Computed values

## Sm2Co2Cl in R-3m
r2SCAN meta-GGA results
remark: 4f moments left out; the magnetic order is undecided
magnetization M: 0.0 μ_B/atom

## YPd8Au2(010) in C2/m
r2SCAN meta-GGA results
surface energy: 1.5 J/m²

## Cu8Zn7Mo12O48 in P1, neutral O vacancy (V(O))
r2SCAN meta-GGA results
vacancy-induced change in total magnetic moment: -2.02 μB

## PrRu2B(001) in Pnma
RPBE results
remark: on (001), next to B and Ru, at a higher saddle than the lowest, with the bond at 1.24 Å
DFT-RPBE transition state energy for dissociative chemisorption of N2: 0.882 eV

## CaIn2O4 in Pnma
a calculation of effective masses (r2SCAN on HSE06's structure, without spin-orbit coupling) results
average effective mass of holes: 4.34 mₑ
hole effective mass in the lightest direction: 2.87 mₑ
hole effective mass in the heaviest direction: 9.12 mₑ
density of states effective mass of holes m_dh: 14.06 mₑ
splitting between the top two valence bands at the VBM: 0.07 eV
minimum energy spacing between the highest and second-highest valence bands near the band edge: 0.00 eV

## KLaTe2 in R-3m, (10-14) surface, atoms: as cut
r2SCAN+rVV10 results
E_vac − E_VBM (semilocal DFT): 4.68 eV
semilocal EA: 2.77 eV

## Zr8O3N(110) in C2/m
r2SCAN meta-GGA results
surface energy: 1.9 J/m²

## Mg4TeSe2S in P-4m2
HSE06 hybrid DFT results
calculated bandgap energy: 2.9 eV

## SrIrTeO6 in P312
r2SCAN meta-GGA results
remark: the magnetic order is undecided
magnetization M: 0.0 μ_B/atom

## Ir2NbAl(102) in I4/mmm
r2SCAN meta-GGA results
surface energy: 2.3 J/m²

## Ho6FeBi2 in P-62m
r2SCAN+rVV10 results
cell volume per atom: 27 Å³ per atom
lab value: volume = 27.00 Å³/atom (diffraction)

## Ni2AlO2(BO3) in Pbam, (201) surface
r2SCAN+U results
valence band maximum below the vacuum level: 5.5 eV

## Sr4Nb5O15 in C2/c, neutral O vacancy (V(O))
r2SCAN meta-GGA results
vacancy-induced change in total magnetic moment: 0.00 μB

## Mg3Ir4Sn in Pmmm
r2SCAN meta-GGA results
K_0: 174 GPa

## Ba2PaP3 in C2/m
r2SCAN meta-GGA results
D_calc: 5.51 g/cc
energy relative to competing phases: -67 meV atom⁻¹
cohesive energy of the solid: 4.81 eV per atom

## Hf2ZrN2 in R-3m, neutral N vacancy, N-rich
r2SCAN meta-GGA results
energy of formation: 4.0 eV

## Y3Ni6Zn5 in Immm
r2SCAN meta-GGA results
D_calc: 7.24 g/cc
energy relative to competing phases: 29 meV atom⁻¹
cohesive energy of the solid: 3.79 eV per atom
DOS at the Fermi level: 0.62 per eV per atom

## Fe2Co3Al in P-3m1
r2SCAN meta-GGA results
remark: 60% if the elements aren't told apart
percentage area of the main crystallographic form in the equilibrium habit: 31 %

## WTeSe in C2/m
HSE06 hybrid DFT results
calculated bandgap energy: 0.0 eV

## Al10Ge2O19 in P1
r2SCAN meta-GGA results
cell volume per atom: 11 Å³ per atom

## Cu7ZnCr8O32 in P-1
r2SCAN+U results
shear modulus: 40 GPa
Young's modulus of elasticity: 104 GPa

## Ca3BiMn4O12 in Pm
r2SCAN meta-GGA results
E_f: -2.4 eV per atom

## CuCrHfSe4 in Imma
r2SCAN meta-GGA results
site magnetic moment (max.): 2.95 μB
magnetic polarization J: 0.00 T
energy change from FM to the most stable non-FM ordering: -10 meV per magnetic atom

## Sr3Ge2B6O16 in P-1
HSE06 hybrid DFT results
calculated bandgap energy: 6.6 eV